DFT results

According to HSE06, rhombohedral NaGdS₂ (sodium gadolinium sulfide) (space group R3̄m, No. 166) has a calculated band gap of 3.3 eV. In experiments on NaGdS2 (R-3m), the band gap is 3.76 eV (doped, band edge in photoluminescence excitation). At the r²SCAN0 level, cubic Fr₂KYCl₆ (space group Fm3̄m, No. 225) shows a calculated band gap of 7.4 eV. At the r²SCAN level, hexagonal TiTaFe₃Si (space group P6₃mc, No. 186) shows a calculated band gap of 0.0 eV. At the HSE06 level, cubic perovskite TlMnCl3 (space group Pm-3m) shows a calculated band gap of 5.0 eV. According to r²SCAN, hexagonal CsPd₃S₄ (space group P6/mmm, No. 191) has a calculated band gap of 0.0 eV. According to GW (G0W0 from r²SCAN), Cs2MgF4 (space group I4/mmm) has a calculated band gap of 10.4 eV. At the GGA-PBE level, orthorhombic Ag₂Te (silver telluride) (space group P2₁2₁2₁, No. 19) shows a calculated band gap of 0.0 eV. Experiment gives Ag2Te (P21/c) a band gap of 0.06 eV. According to HSE06, cubic NO₂ (nitrogen dioxide) (space group Im3̄, No. 204) has a calculated band gap of 4.6 eV.